Computed values

Within QSGW, TlGaF6 [R-3] (+1.5% biaxial strain in the (0001) plane) is found to have a calculated direct band gap of 8.264 eV.

LiLu₂NbO₆ [P2₁/c] was studied in optB86b-vdW, where its calculated direct band gap equals 3.605 eV.

4H-germanium was studied in PBEsol0, where its calculated direct band gap equals 1.063 eV.

Be₂ZnSe₂Te [I4̄m2] was studied in evGW0@r2SCAN, where its calculated direct band gap equals 3.570 eV.

BaSr₃O₄ [Pm3̄m] was studied in GW (G0W0 from r2SCAN), where its calculated direct band gap equals 4.214 eV.

MgCdSnPbS₄ [I4̄] was studied in CAM-B3LYP, where its calculated direct band gap equals 4.181 eV.

Within HSE06, CdPb₄Se₅ [I4/mmm] (at the lattice parameters of CdSn₄Se₅) is found to have a calculated direct band gap of 0.863 eV.

Within r2SCAN0, Na₂MgI₄ [Cmmm] is found to have a calculated direct band gap of 5.546 eV.

Li8ZrSnO8 [Amm2] was studied in evGW@r2SCAN, where its calculated direct band gap equals 6.645 eV.

Experimentally, unstrained PtS (P42/mmc) has an optical gap of 1.4 eV (at an unstated temperature, by diffuse reflectance). Within rSCAN, platinum(II) sulfide [P4₂/mmc] (-0.75% (001) biaxial strain) is found to have a calculated direct band gap of 0.693 eV.

C3H3BrN2S3 [P21/m] (-1.5% biaxial strain in the (001) plane, other dimensions held) was studied in rVV10, where its calculated direct band gap equals 1.404 eV.

Within HSEsol, BaGa₂B₂O₇ [Cmcm] is found to have a calculated direct band gap of 5.903 eV.

Cs₃NaTe₄ [Immm] (under uniaxial strain of +1.6% in the [001] direction) was studied in vdW-DF-cx, where its calculated direct band gap equals 0.699 eV.

Within r²SCAN, MgPbSe₂ [I4̄2d] is found to have a calculated direct band gap of 1.981 eV.

When unstrained LiBi4Nb3O14 (C2/c) is measured, the band gap is 3.0 eV (UV-visible spectra). LiBi₄Nb₃O₁₄ [C2/c] ([001]–[010] shear strain: +3%) was studied in HSE06, where its calculated direct band gap equals 4.206 eV, its directional harmonic mean hole mass ⟨1/mh*⟩⁻¹ equals 1.206 m₀, its ΔE vs. the undeformed cell equals 2.000 meV/atom and its shear stress σs equals 1.580 GPa.

When unstrained CdSnP2 (I-42d) is measured, the band gap is 1.14 eV. Within B3PW91, cadmium tin phosphide chalcopyrite (biaxially strained by +2% in the (100) plane, cell otherwise fixed) is found to have a calculated direct band gap of 1.276 eV.

Within HSE06, Mg₂PbZnTe₄ [Pm] (at the lattice parameters of Mg₂HgZnTe₄) is found to have a calculated direct band gap of 1.863 eV and a directional harmonic mean hole mass ⟨1/mh*⟩⁻¹ of 0.388 m₀.

CsGeBiI₆ [P312] was studied in vdW-DF3-opt2, where its calculated direct band gap equals 2.499 eV.

Within HSE06, Ge₂SnTiO₆ [Fm3̄m] is found to have a calculated direct band gap of 3.130 eV.

As measured, ZnS (zincblende, F-43m) has a band gap of 3.54 eV (300 K, direct). Within HSE06, zinc sulfide [P6₃mc] is found to have a calculated direct band gap of 3.407 eV.

Within r²SCAN, CsHI₂ [I4/mcm] (under uniaxial strain of -1% in the [100] direction) is found to have a calculated direct band gap of 4.276 eV.

PbGe₃Si₁₄C₂ [Pm] (+2% (100) biaxial strain) was studied in HSE06, where its calculated direct band gap equals 0.247 eV.

Within HSE06+D3(BJ), Ca₆SO₂Cl₆ [P3̄1m] is found to have a calculated direct band gap of 5.320 eV, a directional harmonic mean hole mass ⟨1/mh*⟩⁻¹ of 1.188 m₀, a Voigt–Reuss–Hill shear modulus of 16.78 GPa, an E_VRH of 43.09 GPa, a C11 of 79.47 GPa and a C12 of 29.82 GPa.

Within RS-DDH, C₇H₈N₄S [P2₁] (pressure: 1 GPa) is found to have a calculated direct band gap of 5.022 eV.